First-principles data

formula, space group, case, observed, theory, remark, result
tellurium trioxide (TeO₃), R3̄c, -4.5% biaxial strain in the (0001) plane, -, DFT (PBEsol), -, lowest ω_opt(Γ) (< 0 if imaginary) 189.2 cm-1
GdCoNi4, Cmmm, +1.5% uniaxial strain along [100], -, DFT (PBEsol), -, calculated energy band gap 0.00 eV
Cd₂HgZn₂S₅, Cm, +1% uniaxial strain along [010], -, PW91, -, calculated energy band gap 1.06 eV
L21 MnCo₂Sb, -, -, -, SevenNet-l3i5 (machine-learned potential), -, mean atomic volume 13.7 Å^3/atom
TaTi₃C₄, P4̄3m, -, -, GFN1-xTB (tight binding), -, lowest ω_opt(Γ) (< 0 if imaginary) 112.0 cm-1
TaTi₂VSi₄, Pmmm, -, -, PET-OMat-S (machine-learned potential), without LO-TO splitting, maximum zone-center phonon frequency (no LO-TO splitting) 401 cm-1
Hf₃Al₃C₅, P6₃/mmc, at 5 GPa, -, DFT (PBEsol), -, unit cell dimension a 3.284 Å; cell length c 27.00 Å; calculated density 8.909 g/cm^3; average distance from each atom to its closest neighbor 2.105 Å; average Hf-site bond length (6 nearest neighbors) 2.331 Å
FePtPdNi, P2/m, +4.5% uniaxial strain along [100], -, PET-OMat-S (machine-learned potential), -, strain energy per atom 21.45 meV per atom; applied uniaxial stress (σ > 0 for tension) 11.58 GPa
Ti2NiSi, I-4m2, -, -, PET-OMat-S (machine-learned potential), without LO-TO splitting, maximum zone-center phonon frequency (no LO-TO splitting) 393 cm-1
PbCd₅S₂Se₄, Cm, -, -, GLLB-SC, doubtful, harmonic mean of the directional hole effective masses 1.033 m_e
Cu₄In₃Sn, Pmm2, -1% uniaxial strain along [100], -, DFT (PBEsol), -, D(E) averaged from about 0.2 eV below to about 0.2 eV above E_F 0.303 states/eV per atom; strain energy per atom 0.341 meV per atom; applied uniaxial stress (σ > 0 for tension) -0.635 GPa
PtPdGeSi, P2₁/m, -1% biaxial strain in the (001) plane, -, DFT (PBE), -, mean atomic volume 15.9 Å^3/atom
Pt₃PdGeSi₃, Pm, +1.6% biaxial strain in the (001) plane, -, RPBE, -, D(E) averaged from about 0.2 eV below to about 0.2 eV above E_F 0.251 states/eV per atom
Ge₂CO₆, C222, -, -, DFT (PBE), -, heat of formation -1.20 eV/atom
β-silver aluminate, -, at 8 GPa, -, hybrid DFT (HSE06), -, calculated minimum direct band gap 2.785 eV
beta-Zn2V2O7, C2/m, -3.6% uniaxial strain along [100], -, DFT-LDA, -, strain energy per atom 6.244 meV per atom; applied uniaxial stress (σ > 0 for tension) -5.092 GPa
Ho2Gd3Sn3, P63/mcm, -, -, PBE+U, -, unit cell dimension a 9.043 Å; cell length c 6.569 Å
Zr₆VTe₂, P6̄2m, -, -, SevenNet-0 (machine-learned potential), -, mean atomic volume 22.5 Å^3/atom
Bi2MnFeO6, R3, -, -, DFT (PBEsol), -, heat of formation -1.40 eV/atom
Fe2CoNi, I-4m2, -2.4% uniaxial strain along [110], -, DFT (PBEsol), -, strain averaged over the two transverse directions 0.697 %
4H-SiC, P63mc, "-1.5% biaxial strain in the (10-10) plane, other dimensions held", "unstrained SiC (3C, F-43m): smallest direct gap 6.0 eV (298 K)", HSE06@PBE, -, calculated minimum direct band gap 4.399 eV
ordered Zr₀.₄Ti₀.₆N, C2/m, +1.5% biaxial strain in the (001) plane, -, PET-OMAD-S (machine-learned potential), -, strain energy per atom 6.633 meV per atom; mean in-plane stress (negative in compression) 6.750 GPa
ordered Ge₀.₇₅Si₀.₂₅, P3m1, +1.2% biaxial strain in the (0001) plane, -, GFN1-xTB (tight binding), -, mean atomic volume 24.1 Å^3/atom
wurtzite GaN, P63mc, -2% biaxial strain in the (0001) plane, unstrained GaN (P63mc): band gap 3.5 eV (bulk), GW (G₀W₀@PBE), -, calculated minimum direct band gap 2.969 eV
Ga₅N₄As, I4̄m2, -, -, DFT (PBE), -, calculated density 5.796 g/cm^3; average distance from each atom to its closest neighbor 2.044 Å; unit cell dimension a 3.376 Å; cell length c 24.11 Å; average N-site bond length (4 nearest neighbors) 2.006 Å
MoTe2, -, sheet, -, HSE06@PBE, -, EA 3.28 eV
Dy₂Fe₅Ge₈, P3̄m1, -, -, DFT (PBE), -, heat of formation -0.25 eV/atom
rock-salt strontium sulfide, -, -, volume 27.14 Å³/atom (diffraction), rSCAN, -, mean atomic volume 27.5 Å^3/atom
hafnium nitride bromide (HfNBr), R3̄m, on the lattice of HfNCl, -, hybrid DFT (HSE06), -, calculated energy band gap 2.65 eV
Co₃Cu₂, P3̄m1, -, -, DFT-LDA, -, D(E) averaged from about 0.2 eV below to about 0.2 eV above E_F 0.692 states/eV per atom; spin polarization near the Fermi level -49.88 %; highest spin moment of any atom 1.624 μ_B
Zr₅Bi₃As, P6₃/mcm, -, -, DFT (PBE), -, heat of formation -0.57 eV/atom
ScGaAl₂N₄, P4̄2m, -, -, PET-OMat-S (machine-learned potential), -, Hill-averaged shear modulus G_H 78.59 GPa; Hill Young's modulus E_H 203.6 GPa; C11 233.1 GPa; C12 128.5 GPa; C13 133.2 GPa; C33 237.2 GPa